Simulation summary

Crystal & Symmetry & Theory & Volume per atom [Å³/atom] & experiment \\
\hline
Mo$_7$MnBa$_7$NaO$_{32}$ & P$\bar{4}$, #81 & r2SCAN+rVV10 & 16.1 & - \\
LiAlO2 & P41212 & HSE06 & 10.4 & volume 10.52 Å³/atom (diffraction) \\
Th$_2$FeIr$_5$B$_2$ (thorium iron iridium boride) & P4/mbm, #127 & r2SCAN & 15.5 & - \\
CaYScO$_4$ (calcium yttrium scandium oxide) & Pnma, #62 & r2SCAN & 12.5 & - \\
zinc-blende beryllium polonide & - & r2SCAN+rVV10 & 25.0 & - \\
ZrNbC$_2$ (zirconium niobium carbide) & R$\bar{3}$m, #166 & r2SCAN & 12.1 & - \\
In$_{23}$CdBeAg$_7$As$_{16}$Se$_{16}$ & P$\bar{4}$2m, #111 & HSEsol & 27.2 & - \\
intermetallic Y$_3$Ag$_2$Al$_7$ & R$\bar{3}$m, #166 & r2SCAN & 19.4 & - \\
Cs2BaSiO4 & Cmce & r2SCAN & 20.7 & - \\
SrIrO$_3$ (strontium iridium oxide) & P6$_3$22, #182 & r2SCAN & 14.3 & - \\
Ta$_3$V$_{14}$S$_{32}$ (tantalum vanadium sulfide) & P$\bar{3}$m1, #164 & r2SCAN & 18.6 & - \\
PbCu$_5$MgCa$_6$P$_5$ & P$\bar{6}$2m, #189 & r2SCANh & 20.0 & - \\
LiBaAgTe$_2$ (lithium barium silver telluride) & I$\bar{4}$m2, #119 & r2SCAN+rVV10 & 28.8 & - \\
intermetallic Ba$_2$Ir$_2$Al & C2/c, #15 & r2SCAN & 25.1 & - \\
Nb$_2$Se (niobium selenide) & P4/nmm, #129 & r2SCAN+rVV10 & 19.0 & Nb2Se (C2/m): volume 18.51 Å³/atom (diffraction) \\
W$_9$PoO$_{30}$ & P1, #1 & r2SCAN+U & 13.2 & - \\
full-Heusler TiRu$_2$Si & - & r2SCAN & 13.2 & - \\
AcAlN$_2$ (actinium aluminum nitride) & P2$_1$/c, #14 & r2SCAN & 15.7 & - \\
Mo$_4$NiGe$_3$ (molybdenum nickel germanide) & I4/mcm, #140 & r2SCAN & 14.4 & - \\
BaSrRh4As4 & Cmmm & r2SCAN & 20.7 & - \\
intermetallic HfCd & P4/nmm, #129 & r2SCAN & 21.4 & - \\
Hf$_7$TiO$_{16}$ (hafnium titanium oxide) & P$\bar{1}$, #2 & r2SCAN & 11.3 & - \\
LiB6N4 & P-3 & r2SCAN & 10.2 & - \\
Sn$_4$Pb$_3$In$_2$Ni$_{10}$Ge$_{10}$ & Amm2, #38 & PBEsol & 18.0 & - \\